BeZnSeTe [Pmm2], +3.6% biaxial strain in the (100) plane, other dimensions held / PBE+D3(BJ) (remark: without LO-TO splitting) / highest Γ-point phonon frequency 410 cm-1
Mo1 S2 Se2 W1 [P-6m2, hexagonal] / GW (G₀W₀@LDA) (remark: doubtful) / theoretical electronic band gap 0.95 eV [expt.: Mo1 S2 Se2 W1 (alloy, P63/mmc): optical gap 1.74 eV (nanostructure, UV-Vis absorbance)]
alpha-Zr, under biaxial strain of -2.4% in the (0001) plane / ADP (force field) / lowest q = 0 optical phonon frequency ν_opt (minus sign if imaginary) 80.93 cm-1
Hf2 Se3 Te1, 2D slab, +2.4% equibiaxial in-plane strain / GGA-PBEsol / ionization potential (IP) 5.05 eV
C2 Hf1 Ti1 [P3m1, trigonal] / GGA-PBE / theoretical electronic band gap 0.00 eV
Cu2Sb-type MnAlGe [P4/nmm, tetragonal] / SevenNet-l3i5 (machine-learned potential) / volume 14.9 Å³/atom [expt.: volume 15.15 Å³/atom (diffraction)]
Mo1 Te2, 2D slab, -1.2% equibiaxial in-plane strain / GGA-PBE / lowest q = 0 optical phonon frequency ν_opt (minus sign if imaginary) 114.7 cm-1
Al1 N7 Sc6 [C2/m, monoclinic] / GGA-PBE / volume 11.1 Å³/atom
Cr1 Ni3 [R-3m, rhombohedral], biaxially strained by -3.6% in the (0001) plane, cell otherwise fixed / GGA-PBEsol / average DOS within approximately ±0.2 eV of the Fermi level 1.427 states/eV per atom / average Fermi velocity 2.585 10⁵ m/s / degree of spin polarisation around E_F -22.04 % / maximum local spin moment 0.317 μB
Ba1 Fe2 Hf1 O6 [P4/mmm, tetragonal] / GGA-PBE / crystallographic density D_x 7.821 g/cm^3 / ⟨d_NN⟩ 2.041 Å / lattice parameter a 3.823 Å / unit cell dimension c 7.604 Å / mean Fe-site bond distance (CN = 6) 1.924 Å
CoNiSi4 [C2/m], -3% biaxial strain in the (010) plane / PET-OMAD-S (machine-learned potential) / E(ε) − E(0) 24.26 meV per atom / mean in-plane stress (negative in compression) -10.69 GPa
Al2 Ga1 In2 P5 [Cm, monoclinic] / SCAN (remark: doubtful) / average electron effective mass 0.40 m_0